Calculated properties

[DFT (PBEsol)] Ge1 Si14 Sn1 (space group P-42m, no. 111): cell length a = 5.513 Å, unit-cell parameter c = 11.02 Å, crystal density = 2.897 g/cm³, average nearest-neighbor distance ⟨d_NN⟩ = 2.374 Å
[PBE+U] Mn2 Na2 O3 (space group P43212, no. 96): cell length a = 6.490 Å, unit-cell parameter c = 9.449 Å [observed: a = 6.42, c = 9.476 Å (293 K, diffraction)]
[r2SCAN meta-GGA] As5 In8 P3 (space group Pm, no. 6), -2% biaxial strain parallel to (001): cell length a = 7.237 Å, unit-cell parameter b = 4.180 Å, unit-cell parameter c = 14.30 Å, crystal density = 5.398 g/cm³, average nearest-neighbor distance ⟨d_NN⟩ = 2.568 Å, shortest As–neighbor distance in the first coordination shell = 2.592 Å
[DFT (PBE)] As2 In7 P5 (space group R3m, no. 160), +1% biaxial strain parallel to (0001): cell length a = 4.303 Å, unit-cell parameter c = 72.64 Å, crystal density = 4.740 g/cm³, average nearest-neighbor distance ⟨d_NN⟩ = 2.602 Å, shortest As–neighbor distance in the first coordination shell = 2.653 Å, distance from arsenic to the furthest atom in its first coordination sphere = 2.676 Å
[PBE+D3(BJ)] F1 Sb1 Sn1 (space group P-6m2, no. 187), at 8 gigapascals: cell length a = 4.412 Å, unit-cell parameter c = 3.308 Å, crystal density = 7.727 g/cm³, average nearest-neighbor distance ⟨d_NN⟩ = 2.710 Å, shortest F–neighbor distance in the first coordination shell = 2.547 Å, distance from fluorine to the furthest atom in its first coordination sphere = 2.547 Å
[DFT (PBE)] Co1 P1 W1 (space group Pnma, no. 62): cell length a = 5.785 Å, unit-cell parameter b = 3.753 Å, unit-cell parameter c = 6.748 Å, crystal density = 12.41 g/cm³, average nearest-neighbor distance ⟨d_NN⟩ = 2.252 Å, shortest P–neighbor distance in the first coordination shell = 2.186 Å
[DFT (PBE)] Al1 Sb1 (space group P4/mmm, no. 123): cell length a = 3.457 Å, unit-cell parameter c = 3.784 Å, crystal density = 5.462 g/cm³, average nearest-neighbor distance ⟨d_NN⟩ = 3.091 Å [observed: Al1 Sb1 (zincblende, F-43m): density = 4.23 g/cm³]
[DFT (PBE)] TbMn8Ge3 (space group C2/c): cell length a = 6.575 Å, unit-cell parameter b = 14.36 Å, unit-cell parameter c = 7.636 Å, β (conventional cell) = 113.2 °
[r2SCAN meta-GGA] MgCd2S3 (space group P63mc), at 4.5 GPa: cell length a = 4.027 Å, unit-cell parameter c = 19.63 Å, crystal density = 4.161 g/cm³, average nearest-neighbor distance ⟨d_NN⟩ = 2.444 Å, shortest S–neighbor distance in the first coordination shell = 2.395 Å, distance from sulfur to the furthest atom in its first coordination sphere = 2.498 Å
[DFT (PBEsol)] O2 Ti1 (space group Pnma, no. 62): cell length a = 5.909 Å, unit-cell parameter b = 3.719 Å, unit-cell parameter c = 9.033 Å, crystal density = 2.672 g/cm³, average nearest-neighbor distance ⟨d_NN⟩ = 1.825 Å, shortest Ti–neighbor distance in the first coordination shell = 1.771 Å [observed: O2 Ti1 (rutile, P42/mnm): density = 4.25 g/cm³ (synthetic)]
[DFT (PBEsol)] Ga3 N2 P1 (space group P63mc, no. 186), at 3 gigapascals: cell length a = 3.357 Å, unit-cell parameter c = 16.82 Å, crystal density = 5.424 g/cm³, average nearest-neighbor distance ⟨d_NN⟩ = 2.001 Å, shortest P–neighbor distance in the first coordination shell = 2.213 Å, distance from phosphorus to the furthest atom in its first coordination sphere = 2.333 Å
[DFT-LDA] Br3 Mg2 P1 Pb1 (space group P4/mmm, no. 123): cell length a = 5.613 Å, unit-cell parameter c = 5.641 Å, crystal density = 4.920 g/cm³, average nearest-neighbor distance ⟨d_NN⟩ = 2.806 Å
[DFT (PBE)] As1 Ga2 Sb1 (space group Pmm2, no. 25), +2.4% biaxial strain parallel to (100): cell length a = 4.188 Å, unit-cell parameter b = 13.06 Å, unit-cell parameter c = 6.094 Å, crystal density = 5.022 g/cm³, average nearest-neighbor distance ⟨d_NN⟩ = 2.586 Å, shortest As–neighbor distance in the first coordination shell = 2.545 Å
[DFT (PBE)] RhAl3 (space group Pm-3m): cell length a = 3.874 Å, crystal density = 5.250 g/cm³, average nearest-neighbor distance ⟨d_NN⟩ = 2.739 Å
[PBE+D3(BJ)] CoSnH3 (space group Cmcm), +3% uniaxial strain along [001]: cell length a = 3.208 Å, unit-cell parameter b = 13.16 Å, unit-cell parameter c = 4.823 Å, crystal density = 5.892 g/cm³, average nearest-neighbor distance ⟨d_NN⟩ = 1.483 Å, shortest Co–neighbor distance in the first coordination shell = 1.592 Å
[DFT (PBE)] YHfNbAl (space group Pmm2): cell length a = 3.136 Å, unit-cell parameter b = 4.954 Å, unit-cell parameter c = 5.562 Å, crystal density = 7.442 g/cm³, average nearest-neighbor distance ⟨d_NN⟩ = 3.004 Å
[DFT-LDA] Si7 Sn1 (space group P21/m, no. 11), [001] axis strained uniaxially by -1.6%: cell length a = 6.855 Å, unit-cell parameter b = 3.870 Å, unit-cell parameter c = 12.86 Å, crystal density = 3.114 g/cm³, average nearest-neighbor distance ⟨d_NN⟩ = 2.357 Å, shortest Sn–neighbor distance in the first coordination shell = 2.477 Å
[DFT (PBE)] hexagonal ZnS: cell length a = 3.848 Å, unit-cell parameter c = 6.310 Å, crystal density = 3.999 g/cm³, average nearest-neighbor distance ⟨d_NN⟩ = 2.359 Å [observed: a = 3.822, c = 6.259 Å (hexagonal), density = 4.09 g/cm³ (wurtzite 2H, X-ray density)]
[DFT (PBEsol)] Sc2AgGeN4 (space group P-6m2): cell length a = 3.590 Å, unit-cell parameter c = 9.120 Å, crystal density = 5.325 g/cm³, average nearest-neighbor distance ⟨d_NN⟩ = 2.032 Å
[PBE+D3(BJ)] Mo1 Se8 W3 (space group Imm2, no. 44), +0.5% biaxial strain parallel to (001): cell length a = 3.297 Å, unit-cell parameter b = 25.67 Å, unit-cell parameter c = 5.675 Å, crystal density = 8.847 g/cm³, average nearest-neighbor distance ⟨d_NN⟩ = 2.533 Å, shortest W–neighbor distance in the first coordination shell = 2.529 Å
[DFT (PBEsol)] S1 Sn1 (space group Pnma, no. 62), -1.5% biaxial strain parallel to (100): cell length a = 11.22 Å, unit-cell parameter b = 3.927 Å, unit-cell parameter c = 4.164 Å, crystal density = 5.460 g/cm³, average nearest-neighbor distance ⟨d_NN⟩ = 2.628 Å, shortest S–neighbor distance in the first coordination shell = 2.628 Å [observed: S1 Sn1 (orthorhombic layered, Pnma): a = 3.98, b = 4.33, c = 11.18 Å (on the paper's own axes); unstrained S1 Sn1 (GeS type, Pnma): density = 5.19 g/cm³ (X-ray density, X-ray diffraction)]
[DFT (PBEsol)] Al1 Cd1 In1 O4 (space group R3m, no. 160), [11-20] axis strained uniaxially by +1%: cell length a = 3.319 Å, unit-cell parameter c = 26.93 Å, crystal density = 6.129 g/cm³, average nearest-neighbor distance ⟨d_NN⟩ = 1.996 Å, shortest Al–neighbor distance in the first coordination shell = 1.843 Å, distance from aluminum to the furthest atom in its first coordination sphere = 1.927 Å
[DFT (PBEsol)] NaNbO3 (space group Amm2), -1% uniaxial strain along [010]: cell length a = 3.917 Å, unit-cell parameter b = 5.539 Å, unit-cell parameter c = 5.675 Å, crystal density = 4.421 g/cm³, average nearest-neighbor distance ⟨d_NN⟩ = 2.012 Å, shortest Nb–neighbor distance in the first coordination shell = 1.872 Å [observed: unstrained NaNbO3 (orthorhombic, Pbcm): density = 4.55 g/cm³]
[r2SCAN meta-GGA] Ga1 In3 Se4 (space group I-42m, no. 121), [001] axis strained uniaxially by -1.5%: cell length a = 8.165 Å, unit-cell parameter c = 6.492 Å, crystal density = 5.602 g/cm³, average nearest-neighbor distance ⟨d_NN⟩ = 2.660 Å, shortest Ga–neighbor distance in the first coordination shell = 2.437 Å, distance from gallium to the furthest atom in its first coordination sphere = 2.437 Å